Computed values

GGA-PBEsol gives CoPd9Tl2As2 [Cmm2] an enthalpy of formation of -0.28 eV atom⁻¹. r²SCAN+rVV10 gives Ga₃CrTe₆ [P2₁/m, No. 11] an enthalpy of formation of -0.38 eV atom⁻¹. r²SCAN+U gives Ce₂Cl₅F₂ [Cmmm, No. 65] (remark: not an altermagnet) a degree of spin polarisation of a current flowing in the best direction of 0.00 %, a maximum altermagnetic spin splitting of 0.00 eV and an average altermagnetic spin splitting of 0.000 eV. r²SCAN predicts that NaCaSb [Pnma, No. 62] has a ΔE (ZrBeSi-type phase − this phase) of -18 meV/atom. r²SCAN predicts that Ti₂CuSn [P4/nmm, No. 129] has a mass density of 6.99 g/cm^3, an energy above the convex hull of competing phases of 69 meV/atom, a crystal binding energy relative to isolated atoms of 4.38 eV atom⁻¹ and an electronic DOS g(EF) of 0.51 per eV per atom. r²SCAN+rVV10 predicts that YSnVS₅ [P2₁/m, No. 11] has a mass density of 4.17 g/cm^3, an energy above the convex hull of competing phases of 48 meV/atom, a crystal binding energy relative to isolated atoms of 4.81 eV atom⁻¹ and an electronic DOS g(EF) of 0.08 per eV per atom. r²SCAN+U gives CrRe₂O₂F₇ [C2/c, No. 15] a shear modulus μ of 38 GPa and an elastic modulus (E) of 82 GPa. r²SCAN+U gives Li3Mg2Ni2RuO8 [Cmm2] an enthalpy of formation of -1.99 eV atom⁻¹. HSE gives CuCrS₂ [P6₃mc, No. 186] a maximum on-site magnetic moment of 2.83 μ_B, a saturation magnetization of 0.00 T and an E(lowest non-FM order) − E(FM) of -2 meV per magnetic atom. In experiments on CuCrS2 (R3m), the ordered moment is 2.37 μB (for Cr, by neutron diffraction). r²SCAN+rVV10 predicts that YAgTa₂Te₆ [P1̄, No. 2] has a magnetic moment of 0.00 μB/atom. HSEsol predicts that BaS2 [Pna21] has an atomic volume of 29.0 Å3/atom. Experiment gives BaS2 (C2/c) a volume of 29.04 Å³/atom (diffraction). r²SCAN gives Mo₂Mn₄Zn₃Al₂B₂ [Cmmm, No. 65] a shear modulus μ of 82 GPa and an elastic modulus (E) of 204 GPa. r²SCAN+U predicts that FeVF₅ [P4₂/mnm, No. 136] has a maximum altermagnetic spin splitting of 0.05 eV, an average altermagnetic spin splitting of 0.012 eV and an energy gain of the most stable altermagnetic configuration over the lowest non-altermagnetic one of 0.5 meV per magnetic atom. r²SCAN gives SnGeSi₂ [P1̄, No. 2] a magnetic moment of 0.00 μB/atom. r²SCAN gives AuGeN [P2₁/m, No. 11] a mass density of 10.42 g/cm^3, a crystal binding energy relative to isolated atoms of 4.08 eV atom⁻¹ and an electronic DOS g(EF) of 0.123 per eV per atom. r²SCAN predicts that ReIr2 [I41/amd] has a bulk modulus B of 380 GPa. r²SCAN predicts that Na₃AgCd₂Bi₂O(013) surface [Immm, No. 71] has an E_vac − EF of 3.07 eV. r²SCAN predicts that Na₂Mg₃Pb₂(110) surface [P4₂/mcm, No. 132] has a γ_surf of 0.49 J m-2. r²SCAN predicts that La₃Rh₂Pt [P6₃/mmc, No. 194] has an enthalpy of formation of -0.96 eV atom⁻¹. r²SCAN+rVV10 predicts that Zn₂ScSbN₄ [Pm, No. 6] has a magnetic moment of 0.00 μB/atom. r²SCAN+rVV10 gives Ni6Cu2Ge7Si [Pm] an atomic volume of 13.4 Å3/atom. r²SCAN gives VCu2Zn [P4/mmm] an atomic volume of 12.4 Å3/atom. r²SCAN gives ScGaHfO5 [Pm] a calculated energy gap of 4.44 eV. r²SCAN predicts that Sm₅Ni₃C [P2₁/m, No. 11] has an atomic volume of 22.3 Å3/atom. r²SCAN+rVV10 gives La₂GeS [P4/mmm, No. 123] an atomic volume of 27.9 Å3/atom. r²SCAN+rVV10 gives ErH₂(BH₄) [P2₁/m, No. 11] an atomic volume of 7.9 Å3/atom. r²SCAN predicts that Fe₈NH [P4/mmm, No. 123] has a bulk modulus B of 178 GPa. r²SCAN predicts that Os₂TaAl(112̄0) surface [P3̄m1, No. 164] has a γ_surf of 3.00 J m-2. a photovoltaic cell's simulation (drift-diffusion, with HSE06's gap and AMSET on r²SCAN's bands) gives MgIn₂Te₄ [I4̄, No. 82] (light: 520, lifetime: 1, gap: HSE06, bands: semilocal) an optical-to-electrical conversion efficiency under 520 nm laser irradiation of 49.0 %, an open-circuit voltage under 520 nm laser illumination of 1.38 V, an Isc per watt of incident laser power at 520 nm of 411 mA/W and a PV cell fill factor under monochromatic laser light at 520 nm of 87 %. G0W0 with spin-orbit coupling predicts that Y₁₁Sb₅O₂₈ [Pm, No. 6] has a calculated energy gap of 4.21 eV. r²SCAN gives bilayer ruthenate Ca₃Ru₂O₇ an atomic volume of 12.1 Å3/atom. r²SCAN predicts that tetragonal BaO₂ has a magnetic moment of 0.00 μB/atom.